rutile tungsten(IV) oxide in P4_2/mnm, no. 136 by LDA (remark: doubtful) → near-Fermi-level density of states (DOS, window half-width ≈ 0.2 eV) 0.298 states/eV per atom
fluorite-type LaH2 in Fm-3m by AM05 → near-Fermi-level density of states (DOS, window half-width ≈ 0.2 eV) 0.309 states/eV per atom, average v_F 5.205 10⁵ m/s
α-titanium by optB88-vdW → elastic tensor component C13 82.57 GPa, elastic tensor component C33 191.0 GPa, elastic tensor component C44 38.93 GPa, Poisson's ratio (Voigt–Reuss–Hill average) 0.336, longitudinal wave velocity of the polycrystalline aggregate 6.097 km/s, transverse sound velocity v_t of the polycrystalline aggregate 3.030 km/s; vs observed: C13 69 GPa (hcp, single crystal, 298 K), C33 180.7 GPa (hcp, single crystal, 298 K), C44 46.7 GPa (hexagonal, single crystal, 293 K), Poisson's ratio 0.35 (298 K), longitudinal speed of sound 6.07 km/s (polycrystal, 295 K), transverse speed of sound 3.125 km/s (polycrystal, 295 K)
V3Al in Pm-3n, no. 223, treated as non-magnetic by PBEsol → V/N 13.4 Å³/atom
Nb2WMoS8 in Pmm2 by MACE-MPA-0 (machine-learned potential) (remark: doubtful: it includes the strain energy of another functional's geometry) → ΔE_f -0.91 eV/atom
TiVO4 in I-4m2, -3% biaxial strain in the (110) plane by PBE → a 3.776 Å, c-axis lattice parameter 9.289 Å, mass per unit volume 4.090 g/cm^3, average distance from each atom to its closest neighbor 1.921 Å, minimum distance from Ti to its nearest neighbors 1.928 Å, longest Ti bond length in the first coordination shell 2.004 Å
Sn3N4 (tin(IV) nitride) in I-43d, no. 220 by PBEsol → Hill shear modulus 39.50 GPa, Hill Young's modulus E_H 101.0 GPa, elastic tensor component C11 96.98 GPa, elastic tensor component C12 65.67 GPa, elastic tensor component C44 72.03 GPa; vs observed: Sn3N4 (γ, spinel, Fd-3m): shear modulus 64 GPa (nanoindentation)
Al2SeS in R3m, no. 160 by PET-OMat-S+D3(BJ) (machine-learned potential) → V/N 22.9 Å³/atom